Computed values

[HSE06] ordered In0.2Ga0.8Sb (I-4): computed E_g (direct) = 0.606 eV
[r²SCAN+D4] CdZn2SeTe2 (I-4m2), (100) surface, 8.6 Å film: computed E_g (direct) = 1.772 eV
[HSE06] Ag2CdGeS4 (I-42m): computed E_g (direct) = 1.663 eV; vs measured: Ag2CdGeS4 (orthorhombic, Pna2_1, Pna21): band gap = 2.32 eV
[HSE06@PBE] ordered Si0.5Ge0.5 (P-6m2): computed E_g (direct) = 1.088 eV
[HISS+SOC] Al1 B1 Cu2 Se4(1 0 0) surface (I-4), 8.1 Å slab (remark: doubtful: the cells may differ in a second way, such as a distortion that only some of them made, so their differences needn't come from the stated change): computed E_g (direct) = 2.909 eV
[optB86b-vdW] Bi1 Ca1 I1 O2 (I4mm): computed E_g (direct) = 2.208 eV
[HSE06] Ba1 Ca1 Pb1 (P4/nmm): computed E_g (direct) = 0.659 eV
[PBEsol] Ge3 S2 Se3 Sn2(0 1 0) surface (Cm), 7.9 Å slab: computed E_g (direct) = 0.830 eV
[HISS] Sr1 Te3(1 0 0) surface (P-42_1m), 15.5 Å slab: computed E_g (direct) = 1.788 eV
[PBEsol] α-quartz SiO2 (P3221): computed E_g (direct) = 5.991 eV; vs measured: SiO2 (P42/mnm): optical gap = 8.75 eV (single crystal, 290 K, optical absorption threshold)
[LDA] Zr3Ti2S10 (C2/m), sheet, 1 layer: computed E_g (direct) = 0.514 eV
[LDA] Bi1 Ca2 Sb1(11-20) surface (R3m), 4.9 Å slab: computed E_g (direct) = 0.283 eV
[LDA] β-InSe (P6_3/mmc), 2D slab, 1L: computed E_g (direct) = 1.782 eV; vs measured: bulk InSe (P63/mmc): band gap = 1.27 eV (300 K, optical absorption)
[PBEsol] rhombohedral In2O3(0001) surface, 9.7 Å slab: computed E_g (direct) = 1.411 eV; vs measured: bulk In2O3 (cubic bixbyite, Ia-3): band gap = 2.7 eV (single crystal, photoemission)
[HSE06] H4 K2 Mg1(0 0 1) surface (I4/mmm), 13.4 Å slab: computed E_g (direct) = 3.517 eV
[HSE06] Mg2Si3O8 (C2/m), (110) surface, 4.7 Å film: computed E_g (direct) = 6.189 eV
[HISS] PbN3Br (Pnma): computed E_g (direct) = 4.178 eV, hole effective mass (harmonic mean over directions) = 0.693 m0
[r2SCAN] Be1 S2 Zn1, (010) surface slab, t_film ≈ 12 Å, surface ∥ parent {10-10}_hex, Se replacing the outermost S: computed E_g (direct) = 3.203 eV
[N12-SX] Cd2HgS3 (Cmc21), (010) surface, 10.8 Å film: computed E_g (direct) = 2.083 eV
[HSE06] As1 Ca1 Li1, (001) surface slab, thickness t ≈ 8 Å: computed E_g (direct) = 1.206 eV
[HSE06+D3(BJ)] Bi2 Po1 Se2 (R3m), 2D slab, 2-layer: computed E_g (direct) = 0.562 eV, hole effective mass (harmonic mean over directions) = 0.631 m0
[HISS] O2 Rb1 Sc1(1 1 0) surface (I-42d), 4.2 Å slab: computed E_g (direct) = 4.337 eV
[HSE06@PBE] Al2 B3 Ga1 N6(10-10) surface (P31m), 8.6 Å slab: computed E_g (direct) = 3.909 eV
[HSEsol+SOC] LuTaO4 (C2/m), (001) surface, 13.4 Å film: computed E_g (direct) = 5.508 eV
[HISS] O4 Sr1 W1, (010) surface slab, thickness ≈ 12 Å, indices referred to the ordered cell: computed E_g (direct) = 6.175 eV
[HSE06] CdHg3ZnTe5 (Imm2), (100) surface, 6.8 Å film: computed E_g (direct) = 1.531 eV
[HSE06] GaAl4P2Sb3 (Cm), (010) surface, 4.2 Å film: computed E_g (direct) = 2.327 eV
[HSE06+D3(BJ)] ordered HfSe1.25Te0.75 (Pm): computed E_g (direct) = 0.616 eV
[HSE06] CaPSe3 (P21/c), (100) surface, 11.3 Å film: computed E_g (direct) = 3.024 eV
[GW (G0W0 from PBEsol)] Ba2 F6 Mg1 (P-3m1): computed E_g (direct) = 10.70 eV
[HSE06] SnGeSiO6 (P312), (11-20) surface, 4.8 Å film: computed E_g (direct) = 3.412 eV
[HSE06] Y2Ge3N4O3 (P-421m), (100) surface, 11.7 Å film: computed E_g (direct) = 3.340 eV